CHGNet 0.3.0 (machine-learned potential) run on NbHfF6 in Fm-3m, cubic, -0.5% (111) biaxial strain finished: volume = 19.1 Å³ per atom
PBEsol run on NbZr4C3N2 in R-3m, rhombohedral finished: formation energy = -1.33 eV per atom
GFN1-xTB (tight binding) run on SiSn in P63mc, hexagonal finished: lowest optical phonon at the zone centre (negative if imaginary) = 25.23 cm⁻¹
PET-OMat-S (machine-learned potential) run on RuRh in Pmma finished: formation energy = 0.03 eV per atom
PBEsol run on Ge4SeTe3 in Cm, monoclinic finished: volume = 25.0 Å³ per atom
mTASK run on C14N2H6TeSe in P1 finished: calculated band gap = 2.08 eV
r²SCAN run on PbBaNCl in Pmm2, orthorhombic, 1.5 GPa finished: lattice constant a = 3.750 Å, lattice constant b = 5.628 Å, lattice constant c = 4.980 Å, density = 6.225 g/cm³, mean distance to the nearest neighbour = 2.593 Å, shortest distance from Pb to its first shell of neighbours = 2.312 Å
PET-MAD-S 1.6 (machine-learned potential) run on Pb2Mg2P3As in C2, monoclinic finished: volume = 27.2 Å³ per atom
B3LYP run on chalcopyrite copper aluminum ditelluride, -3% (001) biaxial strain finished: calculated smallest direct gap = 2.588 eV; vs experiment: unstrained CuAlTe2 (I-42d): band gap 2.06 eV (approximate)
HSE06 run on Ag4Ge2S4TeSe in Cm, monoclinic, -2% (001) biaxial strain finished: calculated band gap = 1.41 eV
optPBE-vdW run on cubic strontium ferrate(IV), -1% (111) biaxial strain finished: density of states within about 0.2 eV of the Fermi level = 0.239 states/eV per atom, spin polarisation near the Fermi level = -32.73 %, largest spin moment on one atom = 2.783 μB; vs experiment: unstrained SrFeO3 (cubic perovskite, Pm-3m): ordered moment 2.7 μB (for Fe, 77 K, stoichiometric, helical order)
SevenNet-0+D3(BJ) (machine-learned potential) run on C4H10O in P1, triclinic finished: volume = 7.8 Å³ per atom; vs experiment: volume 7.99 Å³/atom (110 K, diffraction)
rev-vdW-DF2 run on B1 zinc oxide finished: highest zone-centre vibration of the computed cell = 468.8 cm⁻¹
r²SCAN run on ZrHf3O8 in P-4m2, tetragonal (remark: doubtful) finished: hole mass (harmonic mean over directions) = 1.252 m_e
HISS run on PdPt2Ca3Sr in R-3m, rhombohedral, ordered R-3m structure with 25% unlike-atom pairs (remark: doubtful: it includes the strain energy of another functional's geometry) finished: energy relative to the R3m order with 50% unlike pairs = 12.73 meV/atom
vdW-DF-C09 run on In2RhHf6 in P-62m, hexagonal finished: density of states within about 0.2 eV of the Fermi level = 1.115 states/eV per atom
r²SCAN run on Ti2Hf4SiGe3 in Amm2, orthorhombic, -1.2% [100] uniaxial strain finished: lattice constant a = 3.693 Å, lattice constant b = 9.775 Å, lattice constant c = 9.752 Å, density = 9.960 g/cm³, mean distance to the nearest neighbour = 2.625 Å, shortest distance from Ge to its first shell of neighbours = 2.523 Å
optB86b-vdW run on CdO in Fm-3m finished: volume = 13.3 Å³ per atom; vs experiment: volume 12.94 Å³/atom (diffraction)
PBEsol run on FePtF6 in R-3 finished: magnetic moment = 0.50 μB per atom
r²SCAN+rVV10+SOC run on CaY2Au2AgIn3 in Amm2 finished: density of states within about 0.4 eV of the Fermi level = 0.417 states/eV per atom
MACE-MPA-0 (machine-learned potential) run on Fe5Hf4Sc in P4/mmm, tetragonal finished: bulk modulus = 145 GPa
HSE06 run on ZnNa4P2 in R-3m, rhombohedral finished: formation energy = -0.43 eV per atom
PET-OMat-S (machine-learned potential) run on Sr3N2 (strontium nitride) in C2/m, monoclinic, uniaxial [100] strain of +3%, laterally clamped finished: energy relative to the unstrained cell = 4.122 meV/atom, uniaxial stress, positive in tension = 1.850 GPa
r²SCAN+SOC run on MgZnGe in P63/mmc finished: density of states within about 0.2 eV of the Fermi level = 0.117 states/eV per atom